Ag2Se in Cmcm; r²SCAN; cell volume per atom: 22.9 Å³/atom [observed: Ag2Se (P212121): volume 19.80 Å³/atom (diffraction)]
MnCr2Se4 (manganese chromium selenide) in P-1, under biaxial strain of -3% in the (001) plane; HISS (remark: doubtful); magnetization M: 0.00 μ_B/atom
Rb2TeO2F4 in I4/m; PBEsol; lowest q = 0 optical phonon frequency ν_opt (minus sign if imaginary): 67.77 cm^-1; average ε∞: 2.198; n_avg (long-wavelength limit, mean over directions): 1.483; Δn (ne − no): 0.047
intermetallic TiCoAl in I4mm, uniaxially strained by -0.5% along [001]; r²SCAN; room-temperature resistivity: 49.7 uOhm cm